Simulation summary

Sr2ScTaO6 in P4/mmm, tetragonal / DFT-HSE06 / calculated minimum direct energy gap: 2.823 eV
TiReS4 in P-3m1, trigonal / rev-vdW-DF2 / V/N: 18.4 A^3/atom
NbW2Mo8 in C2/m, +2.4% biaxial strain in the (001) plane / DFT (LDA) / calculated energy band gap: 0.00 eV
PbCu3InS4 in Ama2, orthorhombic / DFT-HSE06 / optical absorption threshold at 10 per micron: 2.499 eV / optical reflectance for 589 nm light: 30.30 % / refractive index n (λ = 589 nm): 3.446 / extinction coefficient at 589 nm: 0.110 / refractive index n (λ = 193 nm): 2.449 / extinction coefficient at 193 nm: 1.875
SnTiF6 in Fm-3m, cubic / DFT-r2SCAN / cell parameter a: 8.525 Å / crystal density: 3.008 g cm⁻³ / mean nearest-neighbour distance: 1.943 Å
Sr3RuFe2O9 in P-3m1, trigonal / DFT-PBEsol / magnetic moment: 0.63 μB/atom
hexagonal InGaO3 in P63/mmc, on the lattice of InAlO3 / DFT-PBEsol / mean nearest-neighbour distance: 1.954 Å / average of the 5 shortest interatomic distances from the Ga site: 1.900 Å
CI4 in I-42m / HSE06+D3 / cell parameter a: 6.452 Å / unit-cell edge length c: 9.773 Å / crystal density: 4.242 g cm⁻³ / mean nearest-neighbour distance: 2.151 Å / shortest I–neighbor distance in the first coordination shell: 2.151 Å / maximum distance from I to its first-shell neighbors: 2.151 Å [measured: a = 6.409, c = 9.558 Å; CI4 (cubic, P-43m): density = 4.32 g/cm³]
ZrAlFe3Co in R3m, rhombohedral / DFT-PBEsol (remark: not the ground state) / mean density of states in a window of roughly ±0.4 eV centred on E_F: 1.093 states/eV per atom / largest local spin magnetic moment μ_spin: 1.449 μB
Pt3AgCu4 in Pmm2, -3% uniaxial strain along [010], other dimensions held / DFT-PBEsol / mean density of states in a window of roughly ±0.2 eV centred on E_F: 0.481 states/eV per atom / strain-induced change in total energy: 9.004 meV per atom / σ (uniaxial, tension positive): -7.375 GPa
NbCo2 in P63/mmc, -1% uniaxial strain along [0001] / MACE-MPA-0 (machine-learned potential) / V/N: 12.8 A^3/atom [measured: unstrained NbCo2 (Fd-3m): volume = 12.95 Å³/atom (diffraction)]
MgZn4STe4 in I-4m2, tetragonal, uniaxial strain ∥ [110]: +3% / DFT-HSE06 / V/N: 28.1 A^3/atom
Li4Sr4As3P in Pm, monoclinic, at a pressure of 3 GPa / DFT-r2SCAN / calculated minimum direct energy gap: 1.395 eV
orthorhombic PbO, uniaxial strain ∥ [010]: -1% / DFT (LDA) / calculated minimum direct energy gap: 2.200 eV [measured: unstrained PbO (P4/nmm): smallest direct gap = 2.84 eV (300 K, optical absorption)]
LaGdNi4Ga2 in P-6m2 / DFT-PBEsol (remark: without LO-TO splitting) / maximum zone-center phonon frequency (no LO-TO splitting): 251 cm^-1
CaZrTeO6 in P312, trigonal / DFT-PBEsol / V/N: 13.7 A^3/atom